Calculated properties

formula  symmetry  theory  remark  result  experimental value
Li2VNbO6  R3, no. 146  PET-OMAD-S (machine-learned potential)  -  elastic modulus C44 39.76 GPa; νH 0.288; longitudinal wave velocity of the polycrystalline aggregate 6.457 km/s; vt (polycrystal) 3.523 km/s; Debye temperature ΘD from the average sound velocity 544.3 K  -
FeCo4Ni3  P-4m2, no. 115  PET-OMat-S (machine-learned potential)  -  elastic modulus C44 140.7 GPa; νH 0.283; longitudinal wave velocity of the polycrystalline aggregate 5.861 km/s; vt (polycrystal) 3.224 km/s; Debye temperature ΘD from the average sound velocity 482.1 K  -
ordered Cd0.5Zn0.5S0.75Se0.25  P3m1, no. 156  MACE-MPA-0 (machine-learned potential)  -  elastic modulus C44 16.32 GPa; νH 0.338; longitudinal wave velocity of the polycrystalline aggregate 4.221 km/s; vt (polycrystal) 2.088 km/s; Debye temperature ΘD from the average sound velocity 241.5 K  -
hexagonal InN  -  DFT-LDA  doubtful  elastic modulus C44 48.90 GPa; νH 0.332; hardness (Vickers, empirical estimate) 8.335 GPa; longitudinal wave velocity of the polycrystalline aggregate 5.568 km/s; vt (polycrystal) 2.792 km/s; Debye temperature ΘD from the average sound velocity 377.2 K  Vickers hardness 11.2 GPa, Debye temperature 660 K (298 K); InN (P63mc): C44 55 GPa (film, grazing-incidence inelastic x-ray scattering)